We ran hybrid DFT (HSE06) on GST-124 (R3m) (remark: doubtful: the step to a band edge, which was taken from another method's bands, may not hold here) and found that its theoretical VBM–CBM gap is 0.4 eV. In the lab, bulk Au (phase not stated) shows a band gap of 0 eV (a metal, no gap). We ran DFT (PBE) on the (001) gold surface (I4/mmm) (7.2-Å-thick slab) and found that its theoretical VBM–CBM gap is 0.0 eV. As measured, Cu2O (Pn-3m) has a band gap of 2.1 eV (cuprite). When red copper oxide (Pn-3m) is calculated with hybrid DFT (HSE06), the theoretical VBM–CBM gap is 1.9 eV. When the (100) surface of InGaAl2N4 (I-4) (6.8 Å film) is calculated with PBE0@PBE, the theoretical VBM–CBM gap is 1.9 eV. As measured, bulk YNbO4 (monoclinic fergusonite, C2/c) has a band gap of 4.55 eV (powder, UV-vis diffuse reflectance). When the (001) surface of YNbO4 (P2/c) (5.3 Å film) is calculated with HSE06@PBE, the theoretical VBM–CBM gap is 6.0 eV. In the lab, TiO2 (Pbcn) shows a band gap of 3.18 eV (powder, nanostructure, valence-loss EELS and UV-VIS diffuse reflectance). When the (100) surface of TiO2-II (Pbcn) (4.5 Å film) is calculated with PBE0, the theoretical VBM–CBM gap is 5.5 eV. We ran hybrid DFT (HSE06) on AgInAsI (R3m) and found that its theoretical VBM–CBM gap is 1.1 eV. When the (010) Mg5ZnO6 surface (Cmmm) (12.7-Å-thick slab) is calculated with hybrid DFT (HSE06), the theoretical VBM–CBM gap is 4.0 eV. We ran r2SCAN+D3(BJ)-ATM on a sheet of Sb4S3Te3 (Cm) (3 layers) and found that its theoretical VBM–CBM gap is 0.0 eV. When the (010) InAl3N4 surface (Cm) (4.8-Å-thick slab) is calculated with HSE06@PBE, the theoretical VBM–CBM gap is 2.3 eV. We ran DFT (PBE) on CoSBr (Pmmn) and found that its theoretical VBM–CBM gap is 0.0 eV. Measurements on SnSSe (alloy, P-3m1) find a band gap of 1.59 eV (nanostructure, diffuse reflectance). We ran r2SCAN+D3(BJ) on a freestanding sheet of SnSSe (P3m1) (4-layer-thick film) and found that its theoretical VBM–CBM gap is 0.9 eV.